First-principles data

PBE+U run on LiZnFeF6 (space group P-31c) finished: net moment = 0.00 μB per atom
GFN1-xTB (tight binding) run on hafnium titanium zirconium sulfide (HfTiZr2S8) (space group C222) finished: volume = 23.2 Å³ per atom
rigid-ion Morse (force field) run on titanium zirconium oxide (TiZrO4) (space group Cmmm) finished: volume = 11.6 Å³ per atom
revPBE run on Cs2NaYCl6 (space group Fm-3m), at 0.5 GPa finished: mean electron mass = 1.49 electron masses
DFT (r2SCAN) run on indium gallium oxide (InGaO3) (space group Pm-3m) finished: density = 7.051 g/cm³, mean distance to the nearest neighbour = 2.056 Å, lattice constant a = 3.797 Å, mean distance from the Ga site to its 6 nearest neighbours = 1.899 Å
DFT (r2SCAN) run on GeC (germanium carbide) (space group Pm), -1% axial strain in the [100] direction finished: volume = 12.4 Å³ per atom
PET-OMAD-S (machine-learned potential) run on K4AgAuSbAs (space group Cm), biaxial ε_∥ = -0.75%, (001) plane finished: energy relative to the unstrained cell = 0.393 meV/atom, mean in-plane stress, positive in tension = -0.277 GPa
DFT (PBEsol) run on Ge5Si3 (space group P3m1), under uniaxial strain of -3.6% in the [0001] direction, other dimensions fixed (remark: without LO-TO splitting) finished: top optical phonon = 486 cm⁻¹
PBE+D3(BJ) run on TiSn2S3Se3 (space group P3m1), -2.4% uniaxial strain along [1-100] finished: volume = 22.4 Å³ per atom
PBE0@PBE run on CdGe2I6 (space group P-3m1), +3% biaxial strain in the (0001) plane finished: theoretical band gap = 3.27 eV
DFT (r2SCAN) run on ferroelectric lithium metatantalate finished: shear modulus (Hill average) = 92.97 GPa, Young's modulus (Hill average) = 226.4 GPa, elastic constant C11 = 241.5 GPa, elastic constant C12 = 53.35 GPa, elastic constant C13 = 84.85 GPa, elastic constant C33 = 285.3 GPa [experiment: shear modulus 92.02 GPa (trigonal, 298 K, Hill average of measured adiabatic single-crystal elastic constants), Young's modulus 200 GPa (approximate value), C11 233 GPa (296 K, ultrasonic velocities), C12 47 GPa (single crystal, 298 K), C13 80 GPa (trigonal, single crystal, constant electric field), C33 279.8 GPa (single crystal, 298 K)]
DFT (LDA) run on Li2CdPb intermetallic (space group Fm-3m) finished: lowest optical phonon at the zone centre (negative if imaginary) = 85.29 cm⁻¹
PET-MAD-S 1.6 (machine-learned potential) run on TiNb5W2C4 (space group Pm) finished: shear modulus (Hill average) = 108.6 GPa, Young's modulus (Hill average) = 281.0 GPa
DFT (PBEsol) run on CaAl2Si2 (space group P-3m1) finished: density = 2.410 g/cm³, mean distance to the nearest neighbour = 2.604 Å, lattice constant a = 4.134 Å, lattice constant c = 6.994 Å, mean distance from the Ca site to its 6 nearest neighbours = 3.005 Å [experiment: a = 4.13, c = 7.145 Å (diffraction)]
HSE03 run on platinum selenide (PtSe) (space group F-43m) finished: theoretical band gap = 0.00 eV
DFT (LDA) run on CdTeMoO6, sheet, uniaxial strain ε_yy = +3%, y in-plane and ⊥ shortest lattice vector finished: ionization potential = 8.14 eV
DFT (r2SCAN) run on ScGeBiS4, sheet finished: mean electron mass = 0.48 electron masses
DFT (PBEsol) run on RbLaAsCl (space group R3m), biaxial ε_∥ = -0.5%, (0001) plane finished: energy relative to the unstrained cell = 0.355 meV/atom, mean in-plane stress, positive in tension = -0.307 GPa
PET-MAD-S 1.6 (machine-learned potential) run on WPF (space group P-6m2) (remark: doubtful: it includes the strain energy of another functional's geometry) finished: energy of formation = -0.51 eV per atom
DFT (PBEsol) run on tantalum nickel silicide (Ta3NiSi4) (space group Pm) finished: density = 10.29 g/cm³, mean distance to the nearest neighbour = 2.402 Å, lattice constant a = 4.895 Å, lattice constant b = 3.743 Å, lattice constant c = 6.383 Å, β of the conventional cell = 100.1 °
DFT (PBE) run on AsVO4 (space group Cmcm) finished: energy of formation = -1.61 eV per atom
SevenNet-l3i5 (machine-learned potential) run on spinel cadmium thiochromite finished: volume = 19.7 Å³ per atom [experiment: volume 19.05 Å³/atom (diffraction)]
DFT (PBE) run on tungsten molybdenum nitride (WMoN2) (space group P3m1) finished: lattice constant a = 2.939 Å, lattice constant c = 6.355 Å, density = 10.75 g/cm³, mean distance to the nearest neighbour = 1.994 Å, shortest distance from Mo to its first shell of neighbours = 2.003 Å, longest distance from Mo to its first shell of neighbours = 2.059 Å
DFT (r2SCAN) run on monoclinic cobalt monogermanide, biaxial ε_∥ = +2.4%, (001) plane finished: density of states within about 0.2 eV of the Fermi level = 0.546 states/eV per atom, energy relative to the unstrained cell = 14.55 meV/atom, mean in-plane stress, positive in tension = 7.212 GPa